Simulation summary

WC gives PbSnTe$_2$ [#166] a computed direct gap E$_g$,dir of 0.237 eV.
PBEsol gives eta-Ta2N3 [Pnma] a unit-cell edge length a of 8.170 Å, a lattice parameter b of 2.976 Å, a lattice parameter c of 8.094 Å, a mass density of 13.63 g/cc and an average nearest-neighbor distance ⟨d$_{NN}$⟩ of 2.118 Å. Experimentally, Ta2N3 (Pnma) has a = 8.18, b = 2.968, c = 8.147 Å (powder X-ray diffraction, on the paper's own axes).
PET-MAD-S 1.6 (machine-learned potential) gives Ge (external pressure of 1.5 GPa) a V/N of 22.5 Å3/atom. When Ge (Fd-3m) at ambient pressure is measured, the volume is 22.64 Å³/atom (298 K, diffraction).
HSEsol gives wurtzite MgSe [P63mc] (+3.6% shear strain between [0001] and [11-20]) a computed direct gap E$_g$,dir of 3.470 eV. Experiment gives unstrained MgSe (zincblende, F-43m) a band gap of 4.0 eV.
MACE-MPA-0 (machine-learned potential) predicts that Ta$_4$AlTe$_4$Se$_4$ [#216] has a compression modulus of 63 GPa.
PBE predicts that Nb$_2$TiRe [#10] ((001) in-plane biaxial strain of -2.4%) has an average DOS within approximately ±0.2 eV of the Fermi level of 1.077 states/eV per atom, an elastic strain energy of 16.51 meV per atom and an average of the two in-plane principal stresses (tension taken as positive) of -6.111 GPa.
PBE gives ScGaN2 [P3m1] (-2% biaxial strain in the (11-20) plane) (remark: without LO-TO splitting) an ω$_{max}$(Γ) of 610 cm^-1.
RPBE predicts that Si [#206] (remark: doubtful; without LO-TO splitting) has an ω$_{max}$(Γ) of 438 cm^-1. Experiment gives Si (diamond cubic, Fd-3m) a highest zone-centre phonon of 520 cm⁻¹ (single crystal, micro-Raman).
r2SCAN gives Sr$_3$Ru$_2$O$_5$Br$_2$ [#139] an average DOS within approximately ±0.4 eV of the Fermi level of 0.558 states/eV per atom.
SevenNet-0 (machine-learned potential) gives Na$_4$AuCuP$_2$ [#12] a VRH shear modulus G of 14.58 GPa and an E$_{VRH}$ of 38.65 GPa.
LDA predicts that Li2IrMoO6 [R-3] has an average DOS within approximately ±0.2 eV of the Fermi level of 0.573 states/eV per atom, a spin polarization around the Fermi energy of -35.38 % and a maximum atom-resolved spin moment of 0.403 Bohr magnetons.
PBE+D3(BJ) predicts that an atomically thin sheet of InSb$_3$Te$_6$ (remark: doubtful) has an electron affinity χ of 4.67 eV.